{"formula": "Sb2Se2Te", "sg": "R-3m", "case": "under uniaxial strain of +2% in the [11-20] direction", "xc": "r2SCAN+D3(BJ)", "cell volume per atom [Å3/atom]": 29.0, "experiment": "unstrained Sb2Se2Te (R3m): volume 28.79 Å³/atom (diffraction)"}
{"formula": "Pb2SnSe3", "sg": "P-3m1", "xc": "MACE-MPA-0 (machine-learned potential)", "elastic stiffness c44 [GPa]": 32.26, "ν_VRH": 0.296, "aggregate compressional wave velocity V_P [km/s]": 3.161, "v_t (polycrystal) [km/s]": 1.702, "Debye temperature from elastic wave velocities [K]": 183.3}